DD-r2SCANH with spin-orbit coupling predicts that layered monoclinic germanium disulphide has a lowest direct band-to-band transition energy minus band gap in DD-r2SCANH of 0.00 eV.

Experiment gives ZnTiO3 (R-3) a band gap of 3.06 eV and a density of 5.16 g/cm³. HSEsol gives ecandrewsite (zinc metatitanate) a computed minimum direct band gap of 4.86 eV, a ρ<sub>calc</sub> of 5.34 g/cc and an energy relative to competing phases of 13 meV/atom.

r2SCAN predicts that Er<sub>3</sub>Rh<sub>2</sub>In<sub>3</sub>(11-20) surface (P-62m) has a γ<sub>surf</sub> of 1.3 J m-2.

derived from a search for surface states (r2SCAN) gives CaZn<sub>2</sub>N<sub>2</sub> (P-3m1) (remark: may differ on a face or cut of like energy) a surface band gap as a percentage of the bulk gap at the semi-local level of 95 %.

r2SCAN gives CuSiAsTe (Pmn2<sub>1</sub>) a ρ<sub>calc</sub> of 5.28 g/cc, an atomization energy per atom of 3.52 eV/atom and a DOS at the Fermi level of 0.136 per eV per atom.

As measured, AgGaSe2 (I-42d) has a band gap of 1.83 eV (direct) and a band gap of 1.79 eV. QSGW with the vertex gives chalcopyrite silver selenogallate (I-42d) a QP energy gap at the vertex-corrected QSGW level of 1.79 eV and an E<sub>g</sub>^dir (QSGW + vertex) of 1.79 eV.

HSE06 predicts that Mg<sub>2</sub>Ga<sub>2</sub>SeS<sub>4</sub> (P-3m1) has a computed band gap of 1.3 eV.

HSE06 predicts that Na<sub>2</sub>MgAlF<sub>7</sub> (Imma) has a computed minimum direct band gap of 9.37 eV.